First-principles data

Within DFT-r2SCAN, molybdenum diphosphide [Cmc21] is found to have a theoretical Eg of 0.00 eV. When it is measured, the band gap is 0 eV (orthorhombic Cmc21, metallic, no gap).
Tl2PdF6 [Fm-3m] was studied in B1WC, where its theoretical Eg equals 3.19 eV.
PtScMg [Cmcm] (-3% biaxial strain in the (001) plane) was studied in MN12-SX, where its theoretical Eg equals 0.00 eV.
Zn2CdMg2O5 [R-3m] (+1.5% uniaxial strain along [1-100]) was studied in DFT-HSE06, where its theoretical Eg equals 3.11 eV.